r2SCAN+D3(BJ) predicts that Cu2 S2 Se1 Si1 in Imm2, no. 44 (remark: doubtful: it includes the strain energy of another functional's geometry) has a formation energy per atom of -0.52 eV per atom.
PBEsol gives Al3 Mn2 Ru1 in P4/mmm, no. 123 a formation energy per atom of -0.35 eV per atom.
r2SCAN-L predicts that Hf4SbC2As in P-6m2 has a formation energy per atom of -0.94 eV per atom.
r2SCAN predicts that SnGeSi6 in P3m1 has a formation energy per atom of 0.10 eV per atom.
HSE06 predicts that Cu2 Ni1 in P-3m1, no. 164 (remark: doubtful: it includes the strain energy of another functional's geometry) has a formation energy per atom of 0.10 eV per atom.
r2SCAN predicts that Cu3 Pt1 in Pmm2, no. 25 has a formation energy per atom of -0.11 eV per atom. When Cu3 Pt1 (Pm-3m) is measured, the formation enthalpy is -43.2 kJ/mol.
PET-MAD-S 1.6 (machine-learned potential) predicts that ordered Sc0.25Ga0.5Al0.25N in R-3m, no. 166 has a formation energy per atom of -0.99 eV per atom.
PBEsol gives B1 P1 Si2 in I-42d, no. 122 a formation energy per atom of -0.18 eV per atom.